How well do first-principles methods describe RbSn2Br5 (I4/mcm)?

Lattice constant c. Calculations give 16.18 Å with revPBE, 14.17 Å with DFT (LDA), 14.6 Å with vdW-DF-cx, 15.02 Å with DFT-r2SCAN, 14.49 Å with HSE06+D3, 14.71 Å with PBE+D3, 14.72 Å with r2SCAN+D3, 15.48 Å with DFT-PBE, 15.08 Å with MS2, 14.54 Å with rev-vdW-DF2, 15.58 Å with B3LYP, 15.36 Å with DFT-HSE06, 14.82 Å with DFT-PBEsol and 15.31 Å with PBE0. In the lab it is 14.735 Å (tetragonal, (NH4)Pb2Br5 type, 295 K, neutron powder diffraction).

Band gap. Calculations give 2.27 eV with rVV10, 2.12 eV with DFT (LDA), 3.14 eV with DFT-HSE06, 3.82 eV with PBE0, 2.64 eV with DFT-r2SCAN, 3.87 eV with G0W0 from r2SCAN, plus r2SCAN's shift by spin-orbit coupling, on the r2SCAN+rVV10 structure, 3.91 eV with r2SCAN0, on the r2SCAN+rVV10 structure, 2.54 eV with r2SCAN+rVV10, 2.23 eV with DFT-PBEsol, 2.32 eV with optB88-vdW, 2.41 eV with DFT-PBE, 4.11 eV with evGW0, on the r2SCAN+rVV10 structure, 3.66 eV with DD-RSH-CAM with spin-orbit coupling, on the r2SCAN+rVV10 structure and 4.62 eV with QSGW, on the r2SCAN+rVV10 structure. Experiment gives 3.2 eV (optical gap, powder, optical spectroscopy) and 3.08 eV (optical gap, powder, 295 K, diffuse reflectance).

Lattice constant a. Calculations give 8.908 Å with B3LYP, 8.5 Å with r2SCAN+D4, 8.49 Å with DFT-r2SCAN, 8.915 Å with revPBE, 8.243 Å with HSE06+D3, 8.716 Å with LAK, 8.355 Å with AM05, 8.532 Å with PBE0, 8.224 Å with DFT-PBEsol, 8.41 Å with optB88-vdW, 8.528 Å with DFT-HSE06, 8.548 Å with DFT-PBE, 8.09 Å with DFT (LDA) and 8.355 Å with MS2. Measurements give 8.433 Å (tetragonal, (NH4)Pb2Br5 type, 295 K, neutron powder diffraction).